First-principles data

formula & symmetry & case & theory & volume [Å³/atom] & measured \\
\hline
F1 I2 K1 Sn1 & P2$_{1}$/m & - & rVV10 & 32.1 & - \\
P2 Sb2 Ta1 Ti3 & P3m1 & - & r²SCAN & 18.1 & - \\
Al1 S6 W1 Y1 & P312 & - & PET-MAD-S 1.6 (machine-learned potential) & 21.5 & - \\
RbBiIn2Cl6 & R3 & - & PBEsol & 34.6 & - \\
C1 Ga1 K1 & P6$_{3}$/mmc & - & SG4 & 17.7 & - \\
scandium disilicide & P2$_{1}$/m & - & AM05 & 16.1 & ScSi2 (P6/mmm): volume = 14.97 Å³/atom (diffraction) \\
ordered CdS$_{0.8}$Te$_{0.2}$ & R3m & - & r²SCAN & 27.2 & - \\
Co1 Hf1 Ru1 Zn1 & F$\bar{4}$3m & - & OFR2 & 14.0 & - \\
Ir1 Sb1 Te1 & Pca2$_{1}$ & - & BEEF-vdW & 23.1 & - \\
Al1 Cu1 & Pm$\bar{3}$m & - & LDA & 12.6 & Al1 Cu1 (C2/m): volume = 14.03 Å³/atom (diffraction) \\
As1 B5 N2 Sb2 & Cm & - & r²SCAN & 11.8 & - \\
Ag2 As1 Cu1 S4 & I$\bar{4}$2m & - & SCAN+rVV10 & 20.5 & - \\
B1 Cl2 F1 & Cmcm & pressurized to 3 GPa & optB88-vdW & 17.4 & - \\
I4 Na2 Pb1 & Cmmm & - & PBEsol & 37.7 & - \\
ordered Cd$_{0.5}$Zn$_{0.5}$Se & P6$_{3}$mc & - & PET-OMAD-S (machine-learned potential) & 25.2 & - \\
gallium monoxide & Imm2 & - & r²SCAN & 15.3 & - \\
Al1 Cu1 Ir2 & P4mm & - & r²SCAN & 13.2 & - \\
Nb6CN5 & Amm2 & - & HSEsol & 11.2 & - \\
Cu1 Sn4 & Ccce & -1% strain applied along the [010] axis & r²SCAN & 23.8 & - \\
As1 Ga3 P1 Sb1 & Imm2 & - & r²SCAN & 23.8 & - \\
ordered Ba$_{0.25}$Sr$_{0.75}$O & Pm$\bar{3}$m & - & SevenNet-0 (machine-learned potential) & 18.9 & - \\
In1 N2 Sn1 Zr4 & P$\bar{6}$m2 & - & vdW-DF3-opt2 & 17.2 & - \\
EuGe2-type barium disilicide & - & - & MACE-MPA-0 (machine-learned potential) & 25.7 & volume = 25.20 Å³/atom (diffraction) \\
ordered Hf$_{0.25}$Ti$_{0.75}$P & Pm$\bar{3}$m & - & r2SCAN-L & 16.2 & - \\
Sb3 Si1 V2 & P$\bar{4}$m2 & - & PBEsol & 18.1 & - \\
ordered Zn$_{0.5}$Cd$_{0.5}$Se$_{0.25}$S$_{0.75}$ & P1 & - & OFR2 & 21.9 & - \\
Al2 Y1 Zn2 & I4/mmm & - & WC & 17.9 & - \\
As1 Ca1 Mg1 P1 Sr1 & Cmc2$_{1}$ & - & LDA & 24.1 & - \\
Cu3 Hf2 Pd1 & P4mm & - & PBEsol & 15.1 & - \\
Al1 Na1 S1 Se2 & Cm & - & HSE06 & 24.3 & - \\
hexagonal ZrO & P-62m & - & AM05 & 12.6 & ZrO (Fm-3m): volume = 12.33 Å³/atom (diffraction) \\
Ag1 Al3 As2 Te2 & P$\bar{4}$m2 & - & PBEsol & 26.3 & - \\